- hexagonal iron tin sulfide Fe3SnS2 (P63/mmc): rVV10 volume 17.8 Å³/atom
- tetragonal Al2PtZn2IrMn2 (P-4m2): SevenNet-0 (machine-learned potential) (remark: doubtful: it relaxed to a cell whose proportions differ from the given one's by over 8%) volume 14.4 Å³/atom
- orthorhombic B4NP2As (Pmm2): r2SCAN+SOC volume 10.6 Å³/atom
- monoclinic magnesium cadmium mercury sulfide MgCdHg4S6 (Cm), uniaxially strained by -1.6% along [100]: HSE06 volume 25.3 Å³/atom
- H8TiP2F6 (P-3m1): r2SCAN+D3(BJ) volume 10.5 Å³/atom
- Ti4TaC5 (I4/m): r²SCAN volume 10.3 Å³/atom
- CdHg3S2Te2 (R3m), +2% uniaxial strain along [1-100]: r²SCAN volume 30.8 Å³/atom
- monoclinic scandium tungsten nitride Sc3WN4 (P2/c): r²SCAN volume 10.9 Å³/atom
- Ir3Ge7-type molybdenum antimonide, uniaxially strained by -2% along [001]: PBEsol volume 21.6 Å³/atom
- cubic cesium lithium indium chloride Cs2LiInCl6 (Fm-3m): PBEsol volume 26.6 Å³/atom [experiment: Cs2LiInCl6 (R-3m): volume 28.02 Å³/atom (diffraction)]
- Ti2CoPd3Ge3 (Amm2): HSE06 (remark: doubtful) volume 15.4 Å³/atom
- cubic CuIr7 intermetallic (Fm-3m), -1% (001) biaxial strain: PBEsol volume 13.7 Å³/atom
- U2Nb (P6/mmm): PET-MAD-S 1.6 (machine-learned potential) volume 18.8 Å³/atom
- tetragonal tin silicide Sn5Si3 (P-4m2): MACE-MPA-0 (machine-learned potential) volume 29.0 Å³/atom
- Sc5InN6 (P4/mmm), -1% biaxial strain in the (001) plane: r²SCAN volume 11.5 Å³/atom
- B2 GaCo (Pm-3m), 15 GPa: r2SCAN+SOC volume 10.8 Å³/atom [experiment: GaCo (Pm-3m) at ambient pressure: volume 11.98 Å³/atom (diffraction)]
- B20 chromium monogermanide (P213): SevenNet-l3i5 (machine-learned potential) volume 13.6 Å³/atom
- orthorhombic molybdenum zirconium titanium nitride MoZr2TiN2 (Amm2): mBEEF volume 13.9 Å³/atom
- gold (Au), -1.5% (111) biaxial strain: rSCAN volume 17.6 Å³/atom [experiment: unstrained Au (Fm-3m): volume 16.96 Å³/atom (diffraction)]
- tetragonal Sr5Pd intermetallic (P4/mmm): PBEsol volume 41.5 Å³/atom
- trigonal Ti2TaSiC4 (P3m1): r2SCAN+rVV10 volume 12.6 Å³/atom
- monoclinic C4H7BrClNS2 (Cc), 1 GPa: r2SCAN+D3(BJ) volume 12.0 Å³/atom
- Pd6Se (R-3m): GFN1-xTB (tight binding) volume 15.7 Å³/atom
- monoclinic Sn2Cd2PSb3 (C2), -2.4% (001) biaxial strain: SOGGA volume 30.5 Å³/atom